Computed values

Formula  Space group  Case  Theory  Remark  Result  observed
ordered Sc0.5In0.5N  C2/c  -  WC  -  atomic volume 12 Å3/atom  -
GeSi3O8  C2/m  -  rigid-ion Morse (force field)  -  atomic volume 9 Å3/atom  -
NaAgF2  P4/mmm  -  PET-MAD-S 1.6 (machine-learned potential)  -  enthalpy of formation -2.0 eV per atom  -
CdZnSnO4  Imma  -1.6% biaxial strain in the (010) plane  DFT (PBEsol)  -  atomic volume 13 Å3/atom  -
CoNi3Si8  Pm-3m  -0.5% biaxial strain in the (111) plane  DFT (PBE)  -  calculated E_gap 0.0 eV  -
EuReC2  Cmcm  -  PBE+U  -  a-axis lattice constant 3.465 angstrom; b lattice parameter 12.47 angstrom; c-axis lattice parameter 5.938 angstrom  -
Ba2SrTi3O9  P3m1  -  rigid-ion Morse (force field)  doubtful  C44 76.97 GPa; Poisson's ratio from the Hill-averaged bulk and shear moduli 0.270; aggregate compressional wave velocity VP 7.044 km/s; S-wave velocity of the polycrystalline material 3.956 km/s; θD^el 563.6 K  -
WVSe4  P-6m2  -  HSE06 hybrid DFT  -  magnetic moment 0.2 Bohr magnetons per atom  -
FePI  Pmn21  -1% uniaxial strain along [010]  r2SCAN meta-GGA  -  atomic volume 18 Å3/atom  -
W3Ti2Si4  C2/m  on the lattice of W3Zr2Si4  r2SCAN meta-GGA  -  electronic density of states near the Fermi level (within about 0.2 eV) 0.537 states/eV per atom  -
ordered In0.5Al0.5N  Pna21  -  HSE06 hybrid DFT  -  calculated min. direct gap 2.792 eV  In0.5Al0.5N (alloy, wurtzite, P63mc): optical gap 2.56 eV (film, sputtered on sapphire, degenerate n-type 10^20-10^21 cm-3, Burstein-Moss shifted)
Na8InHg3Pb4  P-6m2  -  PET-MAD-S 1.6 (machine-learned potential)  -  atomic volume 29 Å3/atom  -
PtTl4  Im-3m  at 2 GPa  r2SCAN meta-GGA  -  a-axis lattice constant 6.536 angstrom; ρ 12.04 g/cm3; mean nearest-neighbour (NN) spacing 2.830 angstrom; shortest center-to-vertex distance in the Tl coordination polyhedron 2.830 angstrom; maximum first-shell bond length around thallium 2.830 angstrom; relative change in volume ΔV/V0 -4.423 %  -
Cs2AuMnCl6  P-3m1  -  DFT (PBE)  -  electronic density of states near the Fermi level (within about 0.2 eV) 0.536 states/eV per atom; spin polarisation near the Fermi level 79.43 %; maximum spin magnetic moment on a single atom 4.045 μ_B  -
B2 NiAl  Pm-3m  +2% uniaxial strain along [111]  DFT (PBE)  -  minimum optical phonon frequency ω_min at the Γ point (imaginary modes negative) 262.6 cm^-1  -
Si-II  -  +1% biaxial strain in the (001) plane  PET-OMAD-S (machine-learned potential)  without LO-TO splitting  highest phonon wavenumber at q = 0 (without LO–TO splitting) 322 cm^-1  unstrained Si (diamond cubic, Fd-3m): highest zone-centre phonon 520 cm⁻¹ (single crystal, micro-Raman)
NbSiC2  P3m1  -  DFT (PBEsol)  -  θD^el 609.0 K  -
HfZrO4  R-3m  -  GW (G0W0 from PBE)  -  calculated min. direct gap 5.028 eV  -
HfZr2S6  P-3m1  -1.5% biaxial strain in the (0001) plane  DFT (PBEsol)  -  calculated E_gap 0.0 eV  -
β-Si3N4  -  -1% biaxial strain in the (10-10) plane  DFT (PBEsol)  -  CBM effective mass 0.50 mₑ  Si3N4 (amorphous): electron mass 0.5 m_e (film, approximate value)
LaRu2As2  I4/mmm  -  PET-OMAD-S (machine-learned potential)  without LO-TO splitting  highest phonon wavenumber at q = 0 (without LO–TO splitting) 269 cm^-1  -
NaMg14Nb  P-6m2  -  revPBE  -  electronic density of states near the Fermi level (within about 0.4 eV) 0.542 states/eV per atom  -
RhCu2Al3  Fmm2  -  PET-OMat-S (machine-learned potential)  -  atomic volume 14 Å3/atom  -
Ga4Al4P7As  P3m1  +0.5% uniaxial strain along [0001]  GLLB-SC  -  CBM effective mass 0.33 mₑ  -
CoNiAl2  P4/mmm  +2% biaxial strain in the (001) plane  EAM (force field)  -  atomic volume 12 Å3/atom  -
TiSnS2Se2  P3m1  -  rev-vdW-DF2  -  ρ 4.745 g/cm3; mean nearest-neighbour (NN) spacing 2.574 angstrom; a-axis lattice constant 3.611 angstrom; c-axis lattice parameter 12.04 angstrom; avg. NN distance at the Ti site (6 neighbors) 2.575 angstrom  -
ZnAl6SiN8  Pm  -  DFT (PBE)  -  CBM effective mass 0.30 mₑ  -
CdSn3O4  -  freestanding sheet, +2% uniaxial strain in its plane, at right angles to a shortest lattice vector  MACE-MPA-0 (machine-learned potential)  -  strain energy per atom 2.590 meV atom⁻¹; uniaxial stress (tension positive) 1.041 N/m  -
wurtzite AlP  -  at 2 GPa  GW (G0W0 from PBE)  -  calculated E_gap 2.7 eV  AlP (phase not stated) at ambient pressure: band gap 2.45 eV (approximate)
K2PtBr4  P4/mmm  +2.4% biaxial strain in the (001) plane  DFT (PBEsol)  -  strain energy per atom 2.912 meV atom⁻¹; mean in-plane stress σ∥ (positive = tensile) 0.603 GPa  -
ordered ZnSn0.5Ge0.5O3  R3  +1.6% biaxial strain in the (0001) plane  HSE06@PBE  -  calculated min. direct gap 3.092 eV  -
VSeTe  -  freestanding sheet, +1% uniaxial strain along a shortest lattice vector  DFT (PBEsol)  -  EA 5.2 eV  -